Calculated properties

crystal  symmetry  measured  theory  remark  result
orthorhombic WMoO₄  Cmmm  -  DFT-PBEsol  -  volume 11 Å³/atom
γ-InSe  R3m  formation enthalpy -118 kJ/mol (at 298 K)  r²SCAN+D3(BJ)  doubtful: it includes the strain energy of another functional's geometry  energy of formation -0.7 eV/atom